Computed values

Within r2SCAN, Bi-site Ru (RuBi) in eulytite-type Bi₄Ge₃O₁₂ (sublattice concentration 1/8) is found to have a computed largest energy gap near the Fermi level of 0.927 eV and a computed energy gap between occupied and unoccupied states of 0.927 eV. Experimentally, undoped Bi4Ge3O12 (eulytite, I-43d) has a band gap of 4.1 eV (298 K, approximate value).
Ge substituting for S in chalcopyrite AgAlS2 (I-42d) (1 in 16) was studied in DD-RSH-CAM (remark: doubtful), where its computed largest energy gap near the Fermi level equals 1.576 eV. As measured, AgAlS2 (I-42d) has a band gap of 3.19 eV (the energy of the direct band-edge exciton, at 300 K, by thermoreflectance spectroscopy, on a single crystal).
Within r²SCAN+rVV10, Se-site As (AsSe) (site 1 of 5) in ordered GeS₀.₁₂₅Se₀.₈₇₅ (#8) (sublattice concentration 1/14) is found to have a computed largest energy gap near the Fermi level of 0.888 eV and a computed energy gap between occupied and unoccupied states of 0.000 eV.
Al₆InN₈Y (#6) was studied in B3LYP, where its computed largest energy gap near the Fermi level equals 3.637 eV and its computed energy gap between occupied and unoccupied states equals 3.637 eV.
Te-site Bi (BiTe) in AgAlTe₂ (#122) (sublattice concentration 1/16) was studied in HSE06, where its computed largest energy gap near the Fermi level equals 0.949 eV, its computed energy gap between occupied and unoccupied states equals 0.690 eV, its total spin moment per cell equals 1 μB and its maximum local spin moment equals 0.277 μB. When undoped AgAlTe2 (chalcopyrite, I-42d) is measured, the band gap is 2.35 eV.
Within r²SCAN+D3(BJ), ordered Cd₀.₇₅Hg₀.₂₅Te (#25) is found to have a computed largest energy gap near the Fermi level of 0.746 eV and a computed energy gap between occupied and unoccupied states of 0.746 eV. In the lab, Cd0.75Hg0.25Te (alloy, F-43m) shows an optical gap of 1.15 eV (film, electrodeposited as x = 0.72, annealed at 300 C with Hg loss, optical absorption).
Ag-site Zn (ZnAg) in Ag₂CdS₂Se₂Sn (#42) (12.5% Zn doping) was studied in HSE06 (remark: doubtful), where its computed largest energy gap near the Fermi level equals 0.715 eV.
Within HSEsol, Sn2Mo2S5Se3 (Cm) is found to have a computed largest energy gap near the Fermi level of 0.759 eV and a computed energy gap between occupied and unoccupied states of 0.759 eV.
Within r2SCAN, HgSeTe₂Zn₂ (#8) is found to have a computed largest energy gap near the Fermi level of 0.292 eV and a computed energy gap between occupied and unoccupied states of 0.292 eV.
Within DD-r²SCANH, the neutral Xe interstitial (Xeᵢ) in Rb₃S₂Se₂Ta (#42) (cell size N_atoms = 32) is found to have a computed largest energy gap near the Fermi level of 4.380 eV and a computed energy gap between occupied and unoccupied states of 4.380 eV.
The neutral H interstitial (Hᵢ) in CaCuO₈W₂ (#2) (cell size N_atoms = 36) was studied in HSEsol (remark: doubtful), where its computed largest energy gap near the Fermi level equals 0.928 eV.
Cu-site Si (SiCu) in 2H-CuO₂Y (#194) (25% Si doping) was studied in BLYP, where its computed largest energy gap near the Fermi level equals 0.530 eV and its computed energy gap between occupied and unoccupied states equals 0.000 eV. In the lab, undoped CuO2Y (phase not stated) shows an optical gap of 3.5 eV.
FeNa₂O₄Tl (#10) was studied in HSE06, where its computed largest energy gap near the Fermi level equals 2.609 eV, its computed energy gap between occupied and unoccupied states equals 2.609 eV and its maximum local spin moment equals 4.192 μB.
OSc (#166) was studied in HSE06, where its computed largest energy gap near the Fermi level equals 0.617 eV.
Within LDA, a neutral Pb-on-Hg antisite in Pb2HgS2I2 (C2/m) (35-atom cell) is found to have a computed largest energy gap near the Fermi level of 1.646 eV and a computed energy gap between occupied and unoccupied states of 1.646 eV.
Within HSE06, Ge-site Ni (NiGe) in quartz-type GeO₂ (11.1% Ni doping) is found to have a computed largest energy gap near the Fermi level of 1.565 eV, a computed energy gap between occupied and unoccupied states of 1.565 eV, a total spin moment per cell of 4 μB and a maximum local spin moment of 2.197 μB. In experiments on undoped GeO2 (hexagonal, quartz type, P3121), the band gap is 6.6 eV.
The neutral Li self-interstitial (Liᵢ) in BaLi₂MnO₈V₂ (#147) (cell size N_atoms = 42) was studied in HSE06, where its computed largest energy gap near the Fermi level equals 2.299 eV, its computed energy gap between occupied and unoccupied states equals 2.299 eV, its total spin moment per cell equals 16 μB and its maximum local spin moment equals 4.404 μB.
Rh substituting for Ca in orthorhombic CaZrO3 (Pnma) (1 in 8) was studied in HSE06 (remark: doubtful), where its computed largest energy gap near the Fermi level equals 2.969 eV.
Within HSE06, Pb-site Ge (GePb) (site 1 of 3) in Pb₄Se₃Sn₄Te₅ (#8) (sublattice concentration 1/8) is found to have a computed largest energy gap near the Fermi level of 0.776 eV and a computed energy gap between occupied and unoccupied states of 0.776 eV.
Bi substituting for Te in stannite Cu2ZnSiTe4 (I-42m) (1 in 16) was studied in HSE06, where its computed largest energy gap near the Fermi level equals 0.392 eV and its computed energy gap between occupied and unoccupied states equals 0.000 eV. Experimentally, undoped Cu2ZnSiTe4 (tetragonal, I-42m) has a band gap of 1.47 eV.
A neutral H vacancy (VH) in H₄I₂O₂Sr (#12) (cell size N_atoms = 27) was studied in PBEsol0 (remark: doubtful), where its computed largest energy gap near the Fermi level equals 2.998 eV.
Within r²SCAN+rVV10, Ge substituting for O (next to 4 Ca) in Ca2Ta2O7 (Fd-3m) (1 in 28) is found to have a computed largest energy gap near the Fermi level of 2.050 eV and a computed energy gap between occupied and unoccupied states of 0.219 eV.
Within PBEsol, Ba-site La (LaBa) (site 1 of 2) in Ba₃O₉Sn₂Ti (#164) (sublattice concentration 1/6) is found to have a computed largest energy gap near the Fermi level of 2.595 eV and a computed energy gap between occupied and unoccupied states of 0.000 eV.
Ga-site Ru (RuGa) in Ga₂Te₅ (#87) (sublattice concentration 1/8) was studied in HSE06, where its computed largest energy gap near the Fermi level equals 0.772 eV and its computed energy gap between occupied and unoccupied states equals 0.000 eV. When Ga2Te5 (I4/m) is measured, the smallest direct gap is 1.36 eV (film, optical absorption corrected for scattering).